Computed values

With DFT (PBEsol), we obtain for CdSiN<sub>2</sub> (space group I-42d) (at 15 gigapascals) a theoretical minimum vertical band gap of 2.669 eV. Calculations on RhSbSe (space group P2<sub>1</sub>3) with HISS yield a theoretical minimum vertical band gap of 1.846 eV. Calculations on In<sub>2</sub>GaAlN<sub>4</sub> (space group Pm) with DFT (PBEsol) yield a theoretical minimum vertical band gap of 0.518 eV. Calculations on MgZn<sub>2</sub>O<sub>3</sub> (space group Imm2) with hybrid DFT (HSE06) yield a theoretical minimum vertical band gap of 3.052 eV. Experiment gives MgZn2O3 (alloy, P63mc) a band gap of 3.99 eV (film, optical transmission). With hybrid DFT (HSE06), we obtain for AlBAs<sub>2</sub> (space group P-4m2) a theoretical minimum vertical band gap of 1.417 eV. With DFT (PBEsol), we obtain for delafossite copper aluminum oxide (space group R-3m) a theoretical minimum vertical band gap of 2.558 eV. With evGW0@r2SCAN, we obtain for BaSrSn2S4 (space group P2/m) a theoretical minimum vertical band gap of 1.874 eV. With SCAN0, we obtain for W<sub>2</sub>Mo<sub>2</sub>S<sub>7</sub>Se (space group P3m1) (-0.75% biaxial strain parallel to (0001)) a theoretical minimum vertical band gap of 2.751 eV.